In the lab, CdS (wurtzite, P63mc) shows a band gap of 2.42 eV (at Γ). At the WC level, CdS (space group P63/mmc) shows a computed smallest direct gap of 0.605 eV.
Experimentally, PtS (P42/mmc) has a band gap of 0.64 eV (tetragonal, B17, polycrystal, thermal gap, p-type). According to HSE, cooperite (platinum(II) sulfide) has a computed smallest direct gap of 1.691 eV.
At the PBE0@PBE level, a two-dimensional crystal of HfPtS2Se2 shows a computed smallest direct gap of 2.397 eV.
According to GGA-PBE, a sheet of InSbSeTe2 (on the lattice of BiSbSeTe2) has a computed smallest direct gap of 0.703 eV.
At the GLLB-SC level, the magnesium lead zinc telluride Mg2PbZn3Te6 (space group P3m1) shows a computed smallest direct gap of 2.230 eV.
According to HSE06@PBE, ordered Hg0.5Zn0.5S0.5Se0.5 (space group R3m) (+1% uniaxial strain along [0001]) has a computed smallest direct gap of 1.176 eV.
Measurements on GaP0.5As0.5 (alloy, F-43m) find a smallest direct gap of 2.04 eV (polycrystal, 1e+17 carriers per cm³, 300 K, electroreflectance). At the revPBE level, ordered GaP0.5As0.5 (space group C2/m) shows a computed smallest direct gap of 0.557 eV.
At the GW (G0W0 from PBE) level, the hafnium tin oxide HfSnO4 (space group Cmmm) shows a computed smallest direct gap of 3.730 eV.
At the GW (G0W0 from PBE) level, HfTiS4 (space group P-3m1) (+2% biaxial strain in the (0001) plane) shows a computed smallest direct gap of 1.250 eV.
Experiment gives GaAs (F-43m) a band gap of 1.4 eV (300 K). According to GW (G0W0 from LDA), wurtzite gallium arsenide has a computed smallest direct gap of 0.959 eV.
At the rev-vdW-DF2 level, ordered W0.5Mo0.5SeTe (space group P3m1) shows a computed smallest direct gap of 1.129 eV.
According to HSE06@PBE, a two-dimensional crystal of ordered W0.5Mo0.5Se2 (+2.4% uniaxial strain along a shortest lattice vector) has a computed smallest direct gap of 2.002 eV.
At the HSE06@PBE level, ordered Sn0.125Si0.875 (space group Pm) (-0.5% biaxial strain in the (001) plane) shows a computed smallest direct gap of 0.790 eV.
At the HSE level, the tin silicide SnSi5 (space group P3m1) shows a computed smallest direct gap of 1.007 eV.
At the GW (G0W0 from PBEsol) level, Ga2AlPAs2 (space group I-4m2) (+3% biaxial strain in the (001) plane, other dimensions held) shows a computed smallest direct gap of 1.251 eV.
In the lab, unstrained WS2 (P63/mmc) shows a smallest direct gap of 1.98 eV (300 K, A exciton transition energy, exciton binding not added). According to HSE06@PBE, tungsten disulfide (space group P63/mmc) (+1.5% shear strain between [11-20] and [0001]) has a computed smallest direct gap of 2.362 eV.
In the lab, unstrained LiO (P63/mmc) shows an optical gap of 3.0 eV (powder, 295 K, UV/Vis diffuse reflectance). According to GW (G0W0 from PBE), hexagonal lithium peroxide (space group P63/mmc) (-0.5% uniaxial strain along [11-20]) has a computed smallest direct gap of 5.321 eV.
According to TPSS, BaSrHfSnO6 (space group F-43m) has a computed smallest direct gap of 4.028 eV.
According to PBEsol+D3(BJ), the magnesium cadmium zinc selenide Mg3CdZn2Se6 (space group P3m1) has a computed smallest direct gap of 1.166 eV.
At the HSE06@PBE level, GeSiN2O (space group Cm) (-1.5% biaxial strain in the (001) plane) shows a computed smallest direct gap of 5.360 eV.
As measured, TaNO (P21/c) has a smallest direct gap of 2.67 eV (powder, optical). According to GGA-PBEsol, β-TaNO (space group P21/c) has a computed smallest direct gap of 2.111 eV.
According to rev-vdW-DF2, WCrS2Se2 (space group P3m1) (remark: doubtful: the gap is so narrow that the bands may be crossed or inverted) has a computed smallest direct gap of 0.514 eV.
As measured, unstrained CuCl (sphalerite, F-43m) has a band gap of 3.4 eV (4.2 K, direct). According to GW (G0W0 from PBE), zinc-blende CuCl (space group F-43m) (-1% uniaxial strain along [001]) has a computed smallest direct gap of 1.678 eV.
According to vdW-DF-cx, the lanthanum yttrium nitride LaY4N5 (space group R-3m) (+2% biaxial strain in the (0001) plane) has a computed smallest direct gap of 0.453 eV.